DFT results

Calculations on GeHf₅N₈ (space group Pm) with DFT (LDA) yield a formation energy of -1.55 eV per atom.
With DFT-PBEsol, we obtain for AlGa₂GdO₆ (space group R3) (lattice parameters set to InGa₂AlO₆ values) a mean distance to the nearest neighbour of 1.929 Å and a mean distance from the Gd site to its 6 nearest neighbours of 2.326 Å.
With DFT-PBE, we obtain for Hf₂CaBaO₆ (space group P4/mmm) (remark: doubtful: it includes the strain energy of another functional's geometry) a formation energy of -3.37 eV per atom.
Calculations on MoSnS₄ (space group Imma) with WC yield a volume of 22.4 Å³ per atom.
With PET-MAD-S 1.6 (machine-learned potential), we obtain for Zr₅C₂N₃ (space group R-3m) a volume of 12.5 Å³ per atom.
With DFT-PBE, we obtain for AlNbO₄ (aluminium niobate) (space group P-4m2) (lattice parameters set to ScNbO₄ values) a lowest optical phonon at the zone centre (negative if imaginary) of 42.08 cm⁻¹.
Calculations on GeHfO₄ (space group P2₁) with HSE06@PBE yield a calculated band gap of 6.19 eV.
Calculations on ordered In₀.₂₅Ga₀.₇₅Se (space group P3m1) (biaxially strained by -1% in the (0001) plane) with DFT-r2SCAN yield a hole mass (harmonic mean over directions) of 0.269 m_e.
With GW (G₀W₀@PBE), we obtain for GeSi3 (space group C2/m) a calculated smallest direct gap of 1.311 eV.
In experiments on GaP (F-43m), the volume is 20.24 Å³/atom (diffraction). Calculations on GaP (gallium(III) phosphide) (space group R-3m) with DFT-PBE yield a volume of 21.0 Å³ per atom.
Calculations on FeMn₂Rb₅O₆ (space group I-42d) with DFT-r2SCAN yield a magnetic moment of 0.36 μB per atom.
Calculations on AlIn₂As₃ (space group P3m1) with DFT-PBEsol yield a shear modulus (Hill average) of 30.06 GPa, a Young's modulus (Hill average) of 77.37 GPa, an elastic constant C11 of 106.3 GPa, an elastic constant C12 of 40.33 GPa and an elastic constant C13 of 34.09 GPa.
Calculations on Ga2Al2SnO8 (space group C2/m) (+3% uniaxial strain along [001]) with DFT-PBE yield an energy relative to the unstrained cell of 6.843 meV/atom and a uniaxial stress, positive in tension of 6.615 GPa.
Calculations on BiCuO₂ (space group Immm) with DFT-HSE06 yield a calculated smallest direct gap of 1.709 eV.
Calculations on HfTi3Si4 (space group Pm) (Pm order with 30% unlike pairs) with PW91 yield a calculated band gap of 0.00 eV.
With DFT-r2SCAN, we obtain for NiPt₂Fe (space group P4/mmm) (remark: doubtful) a mean Fermi velocity of 4.433 10⁵ m/s.
Calculations on Al2PAs (space group P3m1) (+1.5% uniaxial strain along [11-20], other dimensions held) with DFT (LDA) yield a lowest optical phonon at the zone centre (negative if imaginary) of 49.41 cm⁻¹, a mean electronic relative permittivity of 8.915 and a long-wavelength refractive index (mean over directions) of 2.986.
With DFT-r2SCAN, we obtain for Ni₂YSi₂ (space group I4/mmm) a calculated band gap of 0.00 eV.
With HSE06@PBE, we obtain for CaGe₂O₅ (space group P-1) (ε_[010] = +3%, uniaxial) a calculated smallest direct gap of 4.038 eV.
With DFT-r2SCAN, we obtain for Ti₂N₂O (space group Cmc2₁) a longest distance from N to its first shell of neighbours of 1.921 Å.
Calculations on Mo₂LiO₄ (space group Fd-3m) with DFT (LDA) yield a density of states within about 0.4 eV of the Fermi level of 0.474 states/eV per atom.
With DFT-PBEsol, we obtain for Pb₃Se₂Te (space group P-3m1) (biaxially strained by +1.5% in the (0001) plane) a lattice constant a of 4.456 Å, a lattice constant c of 10.58 Å, a density of 8.277 g/cm³, a mean distance to the nearest neighbour of 3.097 Å, a shortest distance from Se to its first shell of neighbours of 3.074 Å and a longest distance from Se to its first shell of neighbours of 3.079 Å.
Calculations on δ-yttrium(II) hydride (space group Fm-3m) with WC yield a density of states within about 0.2 eV of the Fermi level of 0.233 states/eV per atom and a mean Fermi velocity of 6.215 10⁵ m/s.
As measured, unstrained CuAl (C2/m) has a volume of 14.03 Å³/atom (diffraction). Calculations on CuAl (space group P-6m2) (ε_[1-100] = -2%, uniaxial) with DFT-PBEsol yield a volume of 13.2 Å³ per atom.